compound  space group  case  measured  method  remark  result
Zn2MnPN4  Amm2  -  -  DFT-r2SCAN  -  VRH shear modulus G 93.88 GPa; polycrystalline Young's modulus (Hill) 241.8 GPa; maximum atom-resolved spin moment 3.472 μB; ν_H 0.287; longitudinal wave velocity of the polycrystalline aggregate 7.706 km/s; shear sound speed (polycrystalline) 4.208 km/s
Sr2ZrTiO6  P4/mmm  cell parameters taken from Ca2ZrTiO6  -  DFT-r2SCAN  doubtful  electron effective mass m* 0.70 m0
Al5PSb4  I-4  under 3 GPa  -  DFT-HSE06  -  mean atomic volume 26.1 Å^3/atom
NaLiV2S4  P-3m1  -  -  DFT-r2SCAN  -  incompressibility 83 GPa
MnP-type MoAs  -  biaxially strained by +2% in the (001) plane, cell otherwise fixed  -  CHGNet 0.3.0 (machine-learned potential)  -  ΔE vs. the undeformed cell 9.249 meV/atom; average in-plane stress (σ_xx + σ_yy)/2 (tensile > 0) 4.353 GPa
Sc2NbB6  P6/mmm  -  -  PET-OMAD-S (machine-learned potential)  -  formation energy from the elements -0.95 eV/atom
K2ZrF6  P-62m  -  -  PET-OMat-S (machine-learned potential)  without LO-TO splitting  top zone-centre optical mode 468 cm-1
UAgSn  P63/mmc  -  -  DFT-PBEsol  -  D(E) averaged from about 0.2 eV below to about 0.2 eV above E_F 1.403 states/eV per atom; DOS spin polarization near E_F 45.58 %; VRH shear modulus G 46.34 GPa; polycrystalline Young's modulus (Hill) 120.8 GPa; elastic constant C11 159.0 GPa; elastic constant C12 94.80 GPa
HfTaGe  I4/mmm  -  -  DFT-HSE06  -  lowest zone-center optical phonon frequency (negative if imaginary) 96.46 cm-1
NaLi2Rh3S6  R-3  +1.6% uniaxial strain along [0001]  -  SevenNet-l3i5 (machine-learned potential)  -  ΔE vs. the undeformed cell 0.954 meV/atom; uniaxial stress σ (positive in tension) 1.113 GPa
tetragonal YNbO4  I41/a  under 3 GPa  YNbO4 (monoclinic fergusonite, C2/c) at ambient pressure: band gap = 4.56 eV (powder, 300 K, diffuse reflectance)  DFT-HSE06  -  calculated bandgap energy 5.57 eV
Mn2N  P-31m  -  -  OFR2  -  mean atomic volume 9.6 Å^3/atom